According to DFT (r2SCAN), Hf3Nb2C5 (R-3m, #166) (at 5 GPa) has an average volume per atom of 12 Å³ per atom.
According to DFT (PBE), CoNi3Sn4 (P2/m) has a ΔEf of -0.1 eV per atom.
At the PET-OMAD-S+D3(BJ) (machine-learned potential) level, PbHgSeTe (P6_3mc, #186) (+2.4% biaxial strain in the (0001) plane, other dimensions held) shows a ΔE vs. the undeformed cell of 6.905 meV/atom and a half-trace of the in-plane stress tensor (compression negative) of 1.371 GPa.
At the PET-OMAD-S (machine-learned potential) level, TiPd2Zn (P4/mmm, #123) (+1% biaxial strain in the (001) plane) shows a ΔE vs. the undeformed cell of 1.678 meV/atom and a half-trace of the in-plane stress tensor (compression negative) of 1.909 GPa.
At the MACE-MPA-0 (machine-learned potential) level, TaNbC2 (P-6m2) shows a lowest optical-branch frequency at the BZ center (negative for an imaginary mode) of 135.6 1/cm.
According to DFT (PBEsol), Nb3Al5 (Pmmm, #47) has a bulk modulus B0 of 141 GPa.
At the DFT (r2SCAN) level, monoclinic silver orthovanadate (remark: without LO-TO splitting) shows a highest optical phonon frequency at Γ of 818 1/cm. Experimentally, it has a highest zone-centre phonon of 822 cm⁻¹ (powder, 295 K, Raman spectroscopy).
At the DFT (PBE) level, ordered Mg0.5Zn0.5O (P3m1, #156) (P3m1 order with 33% unlike pairs) shows an average volume per atom of 12 Å³ per atom.